tetragonal Ga₅CoTi (P4/mmm), under an applied pressure of 12 GPa
functional: PBE
cell length a: 3.960 Å
unit cell dimension c: 6.353 Å
ρ: 7.592 g/cm³
mean NN distance: 2.472 Å
distance from gallium to the closest atom in its first coordination shell: 2.370 Å
longest Ga–X distance (X = first-shell neighbor): 2.800 Å

Ga2AlN3 (P3m1)
functional: PBEsol
cell length a: 3.158 Å
unit cell dimension c: 15.37 Å
ρ: 5.215 g/cm³
mean NN distance: 1.920 Å
distance from aluminum to the closest atom in its first coordination shell: 1.896 Å
longest Al–X distance (X = first-shell neighbor): 1.914 Å

triclinic V₂Cr₂BaO₈ (P1)
functional: PBE+U
cell length a: 5.114 Å
b: 5.123 Å
unit cell dimension c: 8.355 Å

Fe7Ni (Im-3m), -0.8% biaxial strain in the (111) plane
functional: PBE
cell length a: 5.697 Å
ρ: 8.076 g/cm³
mean NN distance: 2.460 Å
distance from iron to the closest atom in its first coordination shell: 2.460 Å
longest Fe–X distance (X = first-shell neighbor): 2.488 Å
ε⊥ (normal to the (111) plane): 0.452 %

W3Re (Pm-3n)
functional: PBEsol
cell length a: 4.997 Å
ρ: 19.64 g/cm³
mean NN distance: 2.572 Å
distance from tungsten to the closest atom in its first coordination shell: 2.499 Å
longest W–X distance (X = first-shell neighbor): 3.060 Å
observed: W3Re (A15, Pm-3n): a = 5.018 Å (film)

InGaNAs (P3m1), +0.8% biaxial strain in the (0001) plane
functional: PBEsol
cell length a: 3.635 Å
unit cell dimension c: 6.577 Å
ρ: 6.035 g/cm³
mean NN distance: 2.243 Å
distance from indium to the closest atom in its first coordination shell: 2.166 Å
longest In–X distance (X = first-shell neighbor): 2.166 Å

tetragonal lithium calcium germanate (Li₂CaGeO₄) (I-42m), (001) biaxial strain, ε = -1%
functional: PBEsol
cell length a: 5.075 Å
unit cell dimension c: 6.672 Å
ρ: 3.684 g/cm³
mean NN distance: 1.885 Å
distance from oxygen to the closest atom in its first coordination shell: 1.769 Å
longest O–X distance (X = first-shell neighbor): 1.947 Å
observed: unstrained Li2CaGeO4 (I-42m): a = 5.141, c = 6.595 Å (diffraction)

Ru2GaP (P21), -3% uniaxial strain along [001]
functional: PBEsol
cell length a: 4.782 Å
b: 4.804 Å
unit cell dimension c: 4.660 Å
ρ: 9.418 g/cm³
mean NN distance: 2.333 Å
distance from ruthenium to the closest atom in its first coordination shell: 2.289 Å

orthorhombic CrErSb₃ (Pbcm)
functional: PBE
cell length a: 12.63 Å
b: 6.191 Å
unit cell dimension c: 6.059 Å

monoclinic Nb₄Hf₃C₃N₄ (Cm), +0.5% strain applied along the [010] axis
functional: r2SCAN
cell length a: 10.55 Å
b: 3.208 Å
unit cell dimension c: 9.491 Å
ρ: 10.38 g/cm³
mean NN distance: 2.210 Å
distance from nitrogen to the closest atom in its first coordination shell: 2.172 Å

Tl3PBr6 (Fm-3m), at 1 GPa
functional: PBE
cell length a: 11.11 Å
ρ: 5.436 g/cm³
mean NN distance: 2.875 Å
distance from bromine to the closest atom in its first coordination shell: 2.554 Å
longest Br–X distance (X = first-shell neighbor): 2.554 Å
change in cell volume: -4.911 %

tetragonal NbZrPb₂O₆ (P4/mmm), under an applied pressure of 9 GPa
functional: PBE
cell length a: 4.068 Å
unit cell dimension c: 8.145 Å
ρ: 8.554 g/cm³
mean NN distance: 2.188 Å
mean distance d_avg of the 6 nearest atoms from the Nb site: 2.019 Å

rhombohedral Fe₂Zr₂AsI (R3m)
functional: PBE
cell length a: 4.221 Å
unit cell dimension c: 20.85 Å
ρ: 7.680 g/cm³
mean NN distance: 2.530 Å
distance from arsenic to the closest atom in its first coordination shell: 2.577 Å
longest As–X distance (X = first-shell neighbor): 2.914 Å

tetragonal Fe₂NF (P-4m2), under an applied pressure of 5 GPa
functional: PBEsol
cell length a: 2.528 Å
unit cell dimension c: 5.903 Å
ρ: 6.368 g/cm³
mean NN distance: 1.880 Å
mean distance d_avg of the 2 nearest atoms from the Fe site: 1.813 Å

R-diniobium pentoxide
functional: PBEsol
cell length a: 12.87 Å
b: 3.822 Å
unit cell dimension c: 3.957 Å
ρ: 4.535 g/cm³
mean NN distance: 1.860 Å
interaxial angle β in the conventional cell: 90.65 degrees
observed: Nb2O5 (phase not stated): density = 4.55 g/cm³

rhombohedral lanthanum aluminium oxide, (0001) biaxial strain, ε = +2%
functional: PBEsol
cell length a: 5.460 Å
unit cell dimension c: 12.93 Å
ρ: 6.386 g/cm³
mean NN distance: 2.037 Å
distance from aluminum to the closest atom in its first coordination shell: 1.924 Å
longest Al–X distance (X = first-shell neighbor): 1.924 Å
observed: unstrained LaAlO3 (perovskite, R-3c): density = 6.532 g/cm³ (from unit-cell volume); unstrained LaAlO3 (pseudocubic, R-3c): a = 3.792 Å (298 K, pseudocubic cell)

CuPt-ordered In2PAs (R3m), +3% biaxial strain in the (10-10) plane
functional: r2SCAN
cell length a: 4.213 Å
unit cell dimension c: 21.44 Å
ρ: 4.950 g/cm³
mean NN distance: 2.607 Å
distance from arsenic to the closest atom in its first coordination shell: 2.634 Å
longest As–X distance (X = first-shell neighbor): 2.698 Å

VMo4 (Fmmm), -1.5% uniaxial strain along [100]
functional: PBE
cell length a: 3.085 Å
b: 4.464 Å
unit cell dimension c: 22.02 Å
ρ: 9.523 g/cm³
mean NN distance: 2.661 Å
distance from molybdenum to the closest atom in its first coordination shell: 2.627 Å

monoclinic Bi₂AgS₃Br (P2₁/m), +2.4% strain applied along the [100] axis
functional: PBEsol
cell length a: 7.891 Å
b: 3.962 Å
unit cell dimension c: 10.75 Å
ρ: 7.095 g/cm³
mean NN distance: 2.701 Å
distance from bismuth to the closest atom in its first coordination shell: 2.594 Å

rhombohedral In₂AlScO₆ (R3)
functional: PBEsol
cell length a: 5.275 Å
unit cell dimension c: 13.99 Å
ρ: 5.876 g/cm³
mean NN distance: 1.985 Å
distance from scandium to the closest atom in its first coordination shell: 2.043 Å
longest Sc–X distance (X = first-shell neighbor): 2.196 Å

hexagonal Co₃Cu (P-6m2)
functional: PBE
cell length a: 2.499 Å
unit cell dimension c: 8.236 Å
ρ: 8.961 g/cm³
mean NN distance: 2.468 Å
distance from copper to the closest atom in its first coordination shell: 2.499 Å
longest Cu–X distance (X = first-shell neighbor): 2.571 Å

orthorhombic Co₂CaO₄ (Cmcm), (001) biaxial strain, ε = -2.25%
functional: LDA
cell length a: 2.831 Å
b: 9.119 Å
unit cell dimension c: 9.550 Å
ρ: 5.979 g/cm³
mean NN distance: 1.916 Å
distance from cobalt to the closest atom in its first coordination shell: 1.850 Å

monoclinic ordered NbAs₀.₂₅P₀.₇₅ (C2)
functional: r2SCAN
cell length a: 4.763 Å
b: 11.52 Å
unit cell dimension c: 4.763 Å
ρ: 6.857 g/cm³
mean NN distance: 2.545 Å
interaxial angle β in the conventional cell: 90.39 degrees

hexagonal AlBN₂ (P-62m), under an applied pressure of 4 GPa
functional: rev-vdW-DF2
cell length a: 4.876 Å
unit cell dimension c: 5.932 Å
ρ: 2.683 g/cm³
mean NN distance: 1.550 Å
distance from aluminum to the closest atom in its first coordination shell: 1.740 Å
longest Al–X distance (X = first-shell neighbor): 1.870 Å

monoclinic ReMo₃S₅Se₃ (Pm), (001) biaxial strain, ε = -0.75%
functional: PBE+D3(BJ)
cell length a: 5.451 Å
b: 3.140 Å
ρ: 6.835 g/cm³

stannite copper cadmium tin sulphide, (001) biaxial strain, ε = -1.2%
functional: r2SCAN
cell length a: 5.518 Å
unit cell dimension c: 11.05 Å
ρ: 4.800 g/cm³
mean NN distance: 2.349 Å
distance from tin to the closest atom in its first coordination shell: 2.434 Å
longest Sn–X distance (X = first-shell neighbor): 2.434 Å
observed: unstrained Cu2CdSnS4 (stannite, I-42m): a = 5.586, c = 10.834 Å (300 K); unstrained Cu2CdSnS4 (tetragonal, I-42m): density = 4.75 g/cm³ (experimental)

NiFe (R-3m), -1.6% biaxial strain in the (0001) plane
functional: PBE
cell length a: 2.476 Å
unit cell dimension c: 12.50 Å
ρ: 8.603 g/cm³
mean NN distance: 2.476 Å
distance from iron to the closest atom in its first coordination shell: 2.476 Å
longest Fe–X distance (X = first-shell neighbor): 2.526 Å
observed: unstrained NiFe (tetrataenite, P4/mmm): density = 8.275 g/cm³ (calculated from cell)

rhombohedral MoNaSO (R3m)
functional: r2SCAN
cell length a: 3.101 Å
unit cell dimension c: 19.65 Å
ρ: 5.085 g/cm³
mean NN distance: 2.280 Å
distance from molybdenum to the closest atom in its first coordination shell: 2.230 Å
longest Mo–X distance (X = first-shell neighbor): 2.380 Å

fluorite-type CoSi2 (Fm-3m), +1% uniaxial strain along [111]
functional: PBEsol
cell length a: 5.321 Å
ρ: 5.076 g/cm³
mean NN distance: 2.301 Å
distance from cobalt to the closest atom in its first coordination shell: 2.301 Å
longest Co–X distance (X = first-shell neighbor): 2.313 Å
mean transverse normal strain: -0.273 %
observed: unstrained CoSi2 (Fm-3m): density = 4.96 g/cm³ (X-ray); unstrained CoSi2 (fluorite, Fm-3m): a = 5.36 Å (298 K)

orthorhombic magnesium silicon nitride
functional: PBEsol
cell length a: 5.277 Å
b: 6.470 Å
unit cell dimension c: 4.994 Å
ρ: 3.132 g/cm³
mean NN distance: 1.827 Å
observed: a = 5.272, b = 6.473, c = 4.986 Å (300 K, time-of-flight neutron powder diffraction, on the paper's own axes), density = 3.12 g/cm³ (X-ray density, X-ray powder diffraction)

BaVSi3O9 (Cc)
functional: PBE+U
cell length a: 11.57 Å
b: 6.713 Å
unit cell dimension c: 9.859 Å
interaxial angle β in the conventional cell: 90.80 degrees

In3GaP4 (P-43m)
functional: PBE
cell length a: 5.844 Å
ρ: 4.476 g/cm³
mean NN distance: 2.477 Å
distance from indium to the closest atom in its first coordination shell: 2.569 Å
longest In–X distance (X = first-shell neighbor): 2.569 Å